Simulation summary

When SnCdO₂ (space group P4mm) (on the lattice of SnZnO2) is calculated with LDA, the theoretical lowest direct bandgap is 0.934 eV. We ran HSE06@PBE on HgZnS₂ (space group P3m1) (-3% uniaxial strain along [11-20]) and found that its theoretical lowest direct bandgap is 1.361 eV. We ran HSE06@PBE on Cd₄SSeTe₂ (space group P3m1) (-0.75% biaxial strain in the (0001) plane) and found that its theoretical lowest direct bandgap is 0.777 eV. We ran LDA on AlCu (space group P6̄m2) (-1% uniaxial strain along [1-100]) and found that its cell volume per atom is 13 Å³/atom. In experiments on unstrained AlCu (C2/m), the volume is 14.03 Å³/atom (diffraction). We ran PBEsol on TiNbN₂ (space group I4₁/amd) and found that its cell volume per atom is 10 Å³/atom. We ran HSE06@PBE on HfZr₃S₈ (space group P4̄3m) and found that its theoretical Eg is 2.1 eV. We ran LDA on ZrAs (space group Fm-3m) and found that its unit-cell edge length a is 5.362 angstrom, its crystallographic density Dx is 7.160 g/cc and its average nearest-neighbor distance is 2.681 angstrom. In experiments on ZrAs (Fm-3m), a = 5.434 Å (B1). When CdZnBr₂I₂ (space group Pmm2) is calculated with PBE+D3(BJ), the heat of formation is -0.9 eV/atom. When ZnSnO₂ (space group P4mm) is calculated with PBE+D3(BJ) (remark: without LO-TO splitting), the highest optical phonon frequency at Γ is 525 cm^-1. When InAlP₂ (space group P4̄m2) (+1.6% biaxial strain in the (001) plane, other dimensions held) is calculated with LDA, the total energy per atom referenced to zero strain is 6.226 meV atom⁻¹ and the direction-averaged in-plane stress σip (positive for tension) is 2.703 GPa. When a sheet of ZrPtS₂Se₂ (+3.2% biaxial strain in its plane) is calculated with r2SCAN (remark: doubtful), the ionization potential (IP) is 6.3 eV. When B₂NP (space group P3m1) is calculated with PET-OMat-S (machine-learned potential), the heat of formation is -0.3 eV/atom.